* rhombohedral As2Te2S (space group R-3m, rhombohedral): HSE06 theoretical band gap 1.0 eV
* (10-1) monoclinic CdCu2GeTeSe3 surface (space group Cm, monoclinic): r2SCAN+rVV10 (remark: may be polar) surface energy γ 0.6 J/m^2
* Heusler SnTiCo2 (space group Fm-3m, cubic): r2SCAN volume per atom 14 Å3/atom [experimental value: volume 13.96 Å³/atom (diffraction)]
* ThOS (space group P4/nmm): an optimally tuned hybrid with spin-orbit coupling theoretical band gap 2.3 eV [experimental value: optical gap 2.22 eV (at an unstated temperature, by optical absorption, on a single crystal)]